We ran mBEEF on Fe2P-type BaI2 and found that its volume is 44.5 Å³/atom. In the lab, BaI2 (Pnma) shows a volume of 42.18 Å³/atom (diffraction).